Computed values

With GGA-PBE, we obtain for Cr2CN in P-6m2 (-4.5% uniaxial strain along [0001]) an average strain perpendicular to the loading direction of 1.267 %.
With GGA-PBE, we obtain for InGa3O6 in R3 (remark: doubtful: it includes the strain energy of another functional's geometry) an E_f of -1.66 eV/atom.
With GGA-PBE, we obtain for Re2YSiC in Cmcm an average DOS within approximately ±0.2 eV of the Fermi level of 0.428 states/eV per atom.
With GGA-PBE, we obtain for ZrGeSi2O8 in P2/m ((100)-plane biaxial strain: -1%) a cell volume per atom of 9.6 A^3/atom.
Measurements on Ba0.5Sr0.5TiO3 (alloy, Pm-3m) find an optical gap of 3.2 eV (film, spin-coated at 8000 rpm on Si(100), annealed 850 C, reflectance Tauc plot). With PBE0, we obtain for Ti2SrBaO6 in Cm ((001)-plane biaxial strain: +1.5%) a calculated energy gap of 4.36 eV.
With rVV10, we obtain for InB3N2P2 in P-6m2 (remark: doubtful: it includes the strain energy of another functional's geometry) an E_f of 0.54 eV/atom.
With GGA-PBE, we obtain for ZrHfPb2O6 in I4/m (remark: doubtful: it includes the strain energy of another functional's geometry) an E_f of -2.50 eV/atom.
With LDA, we obtain for Zn2ScAu in Fm-3m an average DOS within approximately ±0.2 eV of the Fermi level of 0.298 states/eV per atom and an average vF of 6.533 10⁵ m/s.
Calculations on In3GaSe4 in P3m1 (-1.5% uniaxial strain along [1-100]) with MACE-MPA-0+D3(BJ) (machine-learned potential) yield an elastic strain energy of 1.220 meV atom⁻¹ and a stress along the uniaxial loading direction (positive for tension) of -0.897 GPa.
Calculations on BaSe3 in P-421m ((001)-plane biaxial strain: +2.25%) with PET-OMAD-S (machine-learned potential) yield an elastic strain energy of 6.065 meV atom⁻¹ and a mean in-plane stress σ∥ (positive = tensile) of 1.547 GPa.
Calculations on BaMoS4 in I41/a (-3% uniaxial strain along [001], other dimensions held) with r²SCAN yield a calculated energy gap of 1.29 eV.
Calculations on SnPdIn2 in P3m1 with SevenNet-l3i5 (machine-learned potential) (remark: without LO-TO splitting) yield a highest phonon wavenumber at q = 0 (without LO–TO splitting) of 158 cm^-1.
With GGA-PBE, we obtain for CuLuSrS3 in Cmcm ((001)-plane biaxial strain: -1.5%) an elastic strain energy of 4.540 meV atom⁻¹ and a mean in-plane stress σ∥ (positive = tensile) of -2.166 GPa.
Experiment gives Si3N4 (P31c) an optical gap of 5.6 eV (powder, diffuse reflectance edge). Calculations on alpha-Si3N4 in P31c with GGA-PBE yield a calculated energy gap of 4.69 eV.
With SevenNet-0 (machine-learned potential), we obtain for NbZrO4 in P-4m2 (-1.2% biaxial strain in the (001) plane) a cell volume per atom of 11.2 A^3/atom.
Calculations on SnSi4C5 in R3m with LAK yield a directional harmonic mean hole mass ⟨1/mh*⟩⁻¹ of 0.630 mₑ.